Ni2B (I4/mcm), neutral B vacancy, 24-atom cell
functional: GGA-PBE
near-Fermi-level density of states (DOS, window half-width ≈ 0.4 eV): 0.728 states/eV per atom

GaAlP2 (Pmc21), (010) surface, 13.3 Å film
functional: GGA-PBEsol
E$_{surf}$: 0.90 J/m2

zinc-blende aluminum nitride, (110) surface, 9.3 Å film
functional: GGA-PBEsol
calculated bandgap: 2.61 eV
measured: bulk AlN (zincblende, F-43m): band gap 5.4 eV (298 K)

intermetallic Y$_2$CoAgBi$_2$ (R3m, No. 160)
functional: GGA-PBEsol
remark: doubtful: the gap is so narrow that the bands may be crossed or inverted
calculated direct gap E$_g$,dir: 0.089 eV

B$_3$N$_2$P (P3m1, No. 156), nitrogen-site sulfur (site 2 of 2), 1 in 8
functional: PW91
remark: doubtful: it includes the strain energy of another functional's geometry
substitution energy: 3.36 eV

GeCrTe3 (R-3), sheet, 2 layers
functional: LDA+U
largest single-site spin moment (m$_{max}$): 3.358 Bohr magnetons

Na$_2$LiSbO$_4$ (P$\bar{6}$m2, No. 187), (11$\bar{2}$0) surface, 9.0 Å film
functional: GGA-PBEsol
E$_{surf}$: 0.38 J/m2

strontium zirconium ruthenium oxide (Sr$_2$ZrRuO$_6$) (I4/m, No. 87)
functional: BLYP
near-Fermi-level density of states (DOS, window half-width ≈ 0.4 eV): 0.310 states/eV per atom
electron spin polarization in an energy window around E$_F$: -78.40 %
largest single-site spin moment (m$_{max}$): 1.349 Bohr magnetons

gallium aluminum arsenide (Ga$_5$AlAs$_6$) (Cm, No. 8)
functional: GGA-PBE
mean atomic volume: 23.9 Å³/atom

titania (Pnma, No. 62), (010) surface, 7.5 Å film
functional: Buckingham (force field)
E$_{surf}$: 0.89 J/m2
measured: TiO2 (rutile, P42/mnm): mean surface energy 2.2 J/m² (calorimetry)

Cd$_2$P$_3$I (C2/c, No. 15), (001) surface, 11.1 Å film
functional: MACE-MPA-0+D3(BJ) (machine-learned potential)
E$_{surf}$: 0.74 J/m2

β-germanium(IV) nitride (P6$_3$/m, No. 176), (0001) surface, 6.2 Å film
functional: HSE06@PBE
valence band maximum below the vacuum level: 7.05 eV

beta-silicon nitride (P6$_3$/m, No. 176), (0001) surface, 4.4 Å film
functional: AM05
valence band maximum below the vacuum level: 5.76 eV

ordered Hg$_{0.25}$Zn$_{0.75}$S (Cm, No. 8), (010) surface, 3.9 Å film
functional: HSE06@PBE
valence band maximum below the vacuum level: 6.98 eV

ZnInAlO4 (R3m), (11-20) surface, 8.2 Å film
functional: WC
calculated direct gap E$_g$,dir: 1.677 eV

RuNi (R-3m), Pt substituting for Ni, 1 in 16
functional: SevenNet-0 (machine-learned potential)
substitution energy: -0.17 eV

AgP$_2$BiSe$_6$ (R$\bar{3}$, No. 148), 2D sheet, 2 layers
functional: GLLB-SC
calculated bandgap: 2.60 eV
measured: bulk AgP2BiSe6 (R-3): band gap 1.4 eV (powder, 295 K, diffuse reflectance)

Cs$_2$Na$_2$TeS (P4mm, No. 99)
functional: PBE+D3(BJ)
calculated maximum bandgap in the neighbourhood of the Fermi energy: 2.035 eV
calculated electronic gap between occupied and empty levels: 2.035 eV

BiSbSeTe$_2$ (P2/m, No. 10), 2D sheet, 1 layer
functional: PBE+D3(BJ)
formation energy per atom: -0.16 eV per atom

InGa5P5As (P3m1)
functional: HSE06
calculated maximum bandgap in the neighbourhood of the Fermi energy: 1.602 eV
calculated electronic gap between occupied and empty levels: 1.602 eV

cubic cadmium(II) sulfide (F$\bar{4}$3m, No. 216), (110) surface, 18.8 Å film
functional: PBE0@PBE
calculated direct gap E$_g$,dir: 2.859 eV
measured: bulk CdS (β, zincblende, F-43m): band gap 2.5 eV

InAlSe3 (R3c), (11-20) surface, 10.0 Å film
functional: GGA-PBEsol
calculated direct gap E$_g$,dir: 0.855 eV

SnGeSiN$_4$ (Pm, No. 6), neutral silicon-on-tin antisite defect (site 1 of 2), 28-atom cell, from the pure elements
functional: r²SCAN
defect formation enthalpy ΔH$_f$: -4.20 eV

Si4C3Ge (Amm2), In substituting for Si (next to 4 C), 1 in 16
functional: PET-MAD-S 1.6 (machine-learned potential)
substitution energy: -0.08 eV